First-principles data

KCsCl₂ [P4/mmm] by PBE+D3(BJ) (remark: doubtful: the cell and its end members may not have kept one structure) -> formation energy referenced to the Pm-3m phases of CsCl and KCl 40.29 meV/atom
body-centered tetragonal indium metal, (001) facet, 13.6 Å thick by WC -> surface energy γ 0.49 J m⁻² [measured: In (I4/mmm): mean surface energy = 0.674 J/m² (high temperature, near melting point)]
Sr2FeO4, (001) film, about 12 Å thick (on the ordered crystal's own axes), with Pb for the outermost Sr by PBEsol -> net spin moment 0.47 μ_B/atom
ZnCdS₂ [P3m1], (11-20) facet, 4.0 Å thick by PBE -> E_vac − E_CBM 3.62 eV
NbP (niobium monophosphide) [I4₁md], (100) facet, 5.0 Å thick by PBE -> surface energy γ 2.67 J m⁻²
CdZnK₂O₃ [P2₁] by PBE+D3(BJ) -> average electron effective mass 0.23 mₑ
Mo₂TiWTe₈ [Pmm2], neutral Te vacancy defect (Vac_Te) (next to 1 Mo and 2 Ti), 24-atom simulation cell by LDA -> mean density of states in a window of roughly ±0.4 eV centred on E_F 0.262 states/eV per atom
C2AsPTe, sheet by r2SCAN (remark: doubtful: it includes the strain energy of another functional's geometry) -> E_mix (reference: C₂As₂Te and C₂P₂Te sheets of the same type) -9.308 meV/atom
Ag₃As (trisilver arsenide) [P6₃/mmc] by PW91 -> mean density of states in a window of roughly ±0.2 eV centred on E_F 0.329 states/eV per atom
HfZrTiSnS8, sheet by PBEsol -> E_vac − E_CBM 5.66 eV
rhombohedral lanthanum gallium oxide [R-3c], (11-20) facet, 5.5 Å thick by PBEsol -> avg. NN distance r_NN 1.999 Å, slab thickness d between the centres of the outermost atoms 4.675 Å, min. internuclear distance 1.864 Å
α-germanium(II) sulfide, ultrathin sheet, 3-layer stack by rev-vdW-DF2 -> E_vac − E_CBM 3.75 eV [measured: GeS (Pnma): electron affinity = 4.11 eV (photoemission ionisation energy minus band gap)]
TaNbC2 [P4/mmm] by PET-OMAD-S (machine-learned potential) -> Hill-averaged shear modulus G_H 142.2 GPa, E_VRH 366.7 GPa, formation energy referenced to the Fm-3m phases of TaC and NbC -4.204 meV/atom
AgBiPCl [R3m] by rev-vdW-DF2 -> average electron effective mass 0.27 mₑ
Au₂K₆Si₃Ge₅ [Pm] by PET-MAD-S 1.6 (machine-learned potential) -> bulk modulus B_0 22 GPa
KAgGeF6 [F-43m], Al substituting for Ge, 1 in 4 by PET-OMat-S (machine-learned potential) -> substitution energy E_sub -2.94 eV
AlGa₂InO₆ [Cm], neutral O vacancy defect (Vac_O) (next to 2 Al), 30-atom simulation cell by HSE06@PBE -> theoretical largest energy gap near the Fermi level 3.019 eV, theoretical electronic gap between occupied and empty levels 3.019 eV
AlIn₆P₅As₂ [R3m] by PET-OMAD-S (machine-learned potential) -> Hill-averaged shear modulus G_H 30.06 GPa, E_VRH 77.73 GPa, elastic constant C11 109.7 GPa, elastic constant C12 42.45 GPa, elastic constant C13 35.51 GPa, elastic constant C33 117.3 GPa
HfN (hafnium mononitride) [P6₃/mmc], (10-10) facet, 13.6 Å thick by AM05 -> mean density of states in a window of roughly ±0.2 eV centred on E_F 0.332 states/eV per atom
PdPtSi₂ [P2₁/m], (010) facet, 5.3 Å thick by vdW-DF-cx -> theoretical energy gap 0.00 eV
Mn₂B (dimanganese boride) [I4/mcm], (101) facet, 4.8 Å thick by r2SCAN (remark: doubtful: it includes the strain energy of another functional's geometry) -> surface energy γ 3.73 J m⁻²
PtIr₃ [Pmmn], (010) facet, 7.7 Å thick by PBEsol -> avg. NN distance r_NN 2.652 Å, slab thickness d between the centres of the outermost atoms 5.761 Å, min. internuclear distance 2.627 Å
ZrTiO₄ (zirconium titanate) [P2₁/m] by PBEsol -> lattice parameter a 6.172 Å, cell length b 3.621 Å, length of lattice vector c 6.687 Å, volumetric mass density 4.950 g cm⁻³, avg. NN distance r_NN 1.903 Å, angle β between the conventional lattice vectors a and c 114.2 deg [measured: ZrTiO4 (orthorhombic, Pbcn): density = 5.15 g/cm³ (theoretical density from unit cell)]
Al₄P₃As [R3m], neutral As vacancy defect (Vac_As), 32-atom simulation cell by LDA (remark: doubtful) -> total magnetic moment per cell 0.006 μB, maximum local spin moment 0.001 μB